At the HSE06+D3 level, rocksalt rubidium bromide shows a highest Γ-point phonon frequency including LO-TO splitting of 132 cm-1 and an ωLO(Γ) of 132 cm-1. As measured, RbBr (Fm-3m) has a zone-centre LO phonon of 127 cm⁻¹ (infrared reflectivity oscillator fit).

According to revPBE, rutile iron difluoride has a heat of formation of -1.85 eV atom⁻¹. In experiments on it, the formation enthalpy is -711.3 kJ/mol (298 K).

According to PBE0, InSb2S4Cl [C2/m] has a calculated Eg (direct) of 2.92 eV. In experiments on InSb2S4Cl (C2/m), the band gap is 1.8 eV (UV-vis diffuse reflectance).

At the r2SCAN+D4 level, LiYF4 [I41/a] (remark: the highest polar mode's) shows a TO phonon wavenumber at the Brillouin zone centre of 458 cm-1.

At the r2SCAN+D3 level, cubic barium metastannate shows a longitudinal sound speed of 6.47 km/s, a transverse sound speed cT of 3.82 km/s and a ΘD of 523 K. In experiments on BaSnO3 (Pm-3m), the longitudinal speed of sound is 6373 m/s, or 6.373 km/s (cubic, ceramic, ultrasonic pulse-echo), the transverse speed of sound is 3814 m/s (cubic, ceramic, about 95% dense, ultrasonic pulse-echo) and the Debye temperature is 497 K (single crystal, calorimetric, flux-grown, undoped).

According to DFT (r2SCAN), schafarzikite (FeSb2O4) has a lattice constant a of 8.658 Å and a cell parameter along the c axis of 5.882 Å. In experiments on it, a = 8.59, c = 5.92 Å (diffraction).

According to BEEF-vdW, hexagonal rhenium diboride [P63/mmc] has a C33 of 1008 GPa, a C44 of 260 GPa and a C66 of 241 GPa. In experiments on it, the C33 is 1023 GPa (hexagonal ReB2 type, 295 K, resonant ultrasound spectroscopy), the C44 is 269 GPa (hexagonal ReB2 type, 295 K, resonant ultrasound spectroscopy) and the C66 is 241 GPa (hexagonal ReB2 type, 295 K, resonant ultrasound spectroscopy).

According to PBE+D3, witherite (barium carbonate) has a V/N of 15.3 Å^3/atom. When BaCO3 (Pnma) is measured, the volume is 15.23 Å³/atom (diffraction).

According to r2SCAN+D4, Bi2O2Se [I4/mmm] has a lattice constant a of 3.880 Å and a cell parameter along the c axis of 12.213 Å. Measurements on it find a = 3.89 Å (body-centred tetragonal layered, X-ray diffraction).

At the PBE0 level, ErBiW2O9 [Pnma] (remark: 4f levels left out) shows a calculated Eg (direct) of 5.16 eV.

According to DFT (PBEsol), antifluorite dilithium telluride has a lattice constant a of 6.458 Å. Experimentally, it has a = 6.51 Å (cF12).

According to DFT (r2SCAN), Pb7Bi4Se13 [C2/m] has an atomisation energy per atom of 3.14 eV atom⁻¹.

According to DFT (PBEsol), EuCdGeS4 [Ama2] has a lattice constant a of 10.054 Å, a length of lattice vector b of 9.937 Å and a cell parameter along the c axis of 6.395 Å.

According to r2SCAN0, NaAsS2 [P21/c] has a heat of formation of -0.73 eV atom⁻¹.

According to revPBE+D3, triclinic zinc molybdenum oxide (remark: D3 may have made this false; of the electrons alone, at long wavelengths) has a refraction index of 1.93 and a Δn of 0.0661.

According to r2SCAN0, chalcopyrite copper thiogallate [I-42d] has a heat of formation of -0.83 eV atom⁻¹.